Computed values

hilgardite-1A (Ca2B5O9Cl·H2O) was studied in HSE06, where its computed bandgap energy equals 6.92 eV.
Within HSE06, Sr2Na4SiP4 (Cc, no. 9) is found to have a computed bandgap energy of 1.64 eV.
Within r²SCAN+rVV10, ZrSeS (P3m1, no. 156) is found to have a computed bandgap energy of 0.92 eV. Measurements on ZrSeS (alloy, P-3m1) find a band gap of 1.32 eV (optical absorption).
Mg2BaSe3 (Immm, no. 71) was studied in HSE06, where its computed bandgap energy equals 2.43 eV.